Calculated properties

Formula & Space group & measured & Theory & Remark & Result \\
\hline
In₂GaSb₃ & I-4m2, No. 119 & - & PBEsol+D3 & doubtful & elastic modulus C44 28.16 GPa; νH 0.307; HV (empirical estimate) 3.228 GPa; longitudinal wave velocity of the polycrystalline aggregate 3.682 km s⁻¹; aggregate shear-wave velocity VS 1.943 km s⁻¹; Debye temperature (elastic) 202.7 K \\
PbMgSSe & P4/mmm, No. 123 & - & DFT-PBEsol & - & elastic modulus C44 22.58 GPa \\
CoNi₂Al₆ & P-3m1, No. 164 & - & SevenNet-0 (machine-learned potential) & - & elastic modulus C44 44.97 GPa \\
ordered CuGa₀.₅Al₀.₅O₂ & P-3m1, No. 164 & - & MACE-MPA-0+D3(BJ) (machine-learned potential) & - & elastic modulus C44 33.06 GPa; νH 0.324; longitudinal wave velocity of the polycrystalline aggregate 6.663 km s⁻¹; aggregate shear-wave velocity VS 3.403 km s⁻¹; Debye temperature (elastic) 516.9 K \\
YInN2 & R-3m & - & PET-OMat-S (machine-learned potential) & - & elastic modulus C44 81.43 GPa; νH 0.257; longitudinal wave velocity of the polycrystalline aggregate 6.292 km s⁻¹; aggregate shear-wave velocity VS 3.601 km s⁻¹; Debye temperature (elastic) 495.7 K \\
Cd₅ZnS₅Se & P3m1, No. 156 & - & PET-OMAD-S (machine-learned potential) & - & elastic modulus C44 15.19 GPa; νH 0.368; longitudinal wave velocity of the polycrystalline aggregate 4.099 km s⁻¹; aggregate shear-wave velocity VS 1.876 km s⁻¹; Debye temperature (elastic) 217.2 K \\
LaYAl2O6 & P-3m1 & - & MACE-MPA-0+D3(BJ) (machine-learned potential) & - & elastic modulus C44 117.4 GPa; νH 0.352; longitudinal wave velocity of the polycrystalline aggregate 6.673 km s⁻¹; aggregate shear-wave velocity VS 3.193 km s⁻¹; Debye temperature (elastic) 459.2 K \\
matlockite-type BaFCl & - & C44 = 20.4 GPa (sound velocities) & SevenNet-l3i5 (machine-learned potential) & - & elastic modulus C44 15.03 GPa; νH 0.318; longitudinal wave velocity of the polycrystalline aggregate 3.667 km s⁻¹; aggregate shear-wave velocity VS 1.896 km s⁻¹; Debye temperature (elastic) 218.0 K \\
ordered Si₀.₅Ge₀.₅ & R3, No. 146 & - & GFN1-xTB (tight binding) & - & elastic modulus C44 41.85 GPa; νH 0.238; HV (empirical estimate) 6.147 GPa; longitudinal wave velocity of the polycrystalline aggregate 5.460 km s⁻¹; aggregate shear-wave velocity VS 3.203 km s⁻¹; Debye temperature (elastic) 382.7 K \\
Mg2Cd4Se3Te3 & P3m1 & - & PET-OMAD-S (machine-learned potential) & - & elastic modulus C44 11.35 GPa; νH 0.362; longitudinal wave velocity of the polycrystalline aggregate 3.439 km s⁻¹; aggregate shear-wave velocity VS 1.601 km s⁻¹; Debye temperature (elastic) 171.6 K \\
Ni3WO6 & R3 & - & PET-OMat-S (machine-learned potential) & - & elastic modulus C44 74.89 GPa; νH 0.296; longitudinal wave velocity of the polycrystalline aggregate 6.112 km s⁻¹; aggregate shear-wave velocity VS 3.292 km s⁻¹; Debye temperature (elastic) 496.5 K \\
HgZnBiI & P3m1, No. 156 & - & PET-MAD-S 1.6+D3(BJ) (machine-learned potential) & - & elastic modulus C44 10.78 GPa \\
TiMoSi & P-62m & - & PET-OMat-S (machine-learned potential) & - & elastic modulus C44 90.19 GPa; νH 0.304; longitudinal wave velocity of the polycrystalline aggregate 6.864 km s⁻¹; aggregate shear-wave velocity VS 3.645 km s⁻¹; Debye temperature (elastic) 489.9 K \\
tungsten (W) & - & C44 = 151 GPa (bcc, single crystal, 298 K), Poisson's ratio = 0.278, longitudinal speed of sound = 5.41 km/s (bulk (plate) velocity, drawn), transverse speed of sound = 2.86 km/s (298 K), Debye temperature = 315 K (bcc, calorimetric) & DFT-PBEsol & - & elastic modulus C44 152.1 GPa; νH 0.289; longitudinal wave velocity of the polycrystalline aggregate 5.244 km s⁻¹; aggregate shear-wave velocity VS 2.854 km s⁻¹; Debye temperature (elastic) 378.5 K \\
CuCoNi & I4mm & - & EAM (force field) & - & elastic modulus C44 104.3 GPa; νH 0.304; longitudinal wave velocity of the polycrystalline aggregate 5.316 km s⁻¹; aggregate shear-wave velocity VS 2.820 km s⁻¹; Debye temperature (elastic) 418.6 K \\
Fe₅Co₄Pd & P4/m, No. 83 & - & PET-OMat-S (machine-learned potential) & - & elastic modulus C44 105.3 GPa; νH 0.365; longitudinal wave velocity of the polycrystalline aggregate 5.283 km s⁻¹; aggregate shear-wave velocity VS 2.433 km s⁻¹; Debye temperature (elastic) 356.5 K \\
La3ScAl2O9 & P4/mmm & - & PET-OMat-S (machine-learned potential) & - & elastic modulus C44 19.84 GPa \\
BaZn₂PAs & P3m1, No. 156 & - & MACE-MPA-0 (machine-learned potential) & - & elastic modulus C44 26.20 GPa; νH 0.286; longitudinal wave velocity of the polycrystalline aggregate 4.300 km s⁻¹; aggregate shear-wave velocity VS 2.353 km s⁻¹; Debye temperature (elastic) 271.8 K \\
MgCd2S3 & P63mc & - & PET-OMAD-S+D3(BJ) (machine-learned potential) & - & elastic modulus C44 13.60 GPa; νH 0.388; longitudinal wave velocity of the polycrystalline aggregate 4.508 km s⁻¹; aggregate shear-wave velocity VS 1.927 km s⁻¹; Debye temperature (elastic) 227.0 K \\
Bi₆TeSe₅ & P3m1, No. 156 & - & PET-OMAD-S+D3(BJ) (machine-learned potential) & - & elastic modulus C44 37.83 GPa; νH 0.321 \\
B₂PN & P-4m2, No. 115 & - & PET-OMAD-S (machine-learned potential) & - & elastic modulus C44 230.4 GPa \\
Zr2CB & P4/mmm & - & MACE-MPA-0 (machine-learned potential) & - & elastic modulus C44 118.2 GPa; νH 0.243; longitudinal wave velocity of the polycrystalline aggregate 7.892 km s⁻¹; aggregate shear-wave velocity VS 4.598 km s⁻¹; Debye temperature (elastic) 629.4 K \\
Pb₂SnNbO₆ & P4/mmm, No. 123 & - & MACE-MPA-0 (machine-learned potential) & - & elastic modulus C44 47.39 GPa \\
Sr₂HfPbO₆ & P4/mmm, No. 123 & - & SevenNet-0 (machine-learned potential) & - & elastic modulus C44 57.98 GPa \\